V2WNb in Fm-3m by PET-OMat-S (machine-learned potential) => longitudinal sound velocity vl (polycrystalline) 4.697 km s⁻¹, transverse wave speed cT in a polycrystalline solid 1.513 km s⁻¹, θD^el 206.8 K
YAlN2 in P-6m2 by r²SCAN => compression modulus 155 GPa
L12 Ni3Mn in Pm-3m by PBEsol => volume 11 Å³ per atom; vs lab value: volume 11.60 Å³/atom (diffraction)
FeAsS in P21/c, +1% biaxial strain in the (100) plane by PET-MAD-S 1.6 (machine-learned potential) => E_strained − E_unstrained 3.359 meV atom⁻¹, mean in-plane stress σ∥ (positive = tensile) 3.648 GPa
α-Sn in Fd-3m by r²SCAN => near-Fermi-level density of states (DOS, window half-width ≈ 0.2 eV) 0.029 states/eV per atom, G_Hill 25.31 GPa, Hill-averaged Young's modulus 63.58 GPa, C11 67.40 GPa, C12 31.53 GPa, C44 31.88 GPa; vs lab value: C11 69 GPa (gray tin, 300 K), C12 33 GPa (inelastic neutron scattering data), C44 36.2 GPa (gray tin, 300 K); Sn (I41/amd): shear modulus 21 GPa (polycrystal, rolled), Young's modulus 55 GPa (polycrystal, rolled)
ordered Sc0.75Ga0.25N in P4/mmm by PBEsol (remark: doubtful: the gap is so narrow that the bands may be crossed or inverted) => calculated bandgap 0.1 eV
La2AuAs3Si3 in Amm2, under 1 GPa by vdW-DF-C09 => near-Fermi-level density of states (DOS, window half-width ≈ 0.2 eV) 0.433 states/eV per atom
Re3Fe3Ni2 in Amm2 by MACE-MPA-0 (machine-learned potential) (remark: without LO-TO splitting) => highest-frequency Γ mode without LO–TO splitting 231 cm⁻¹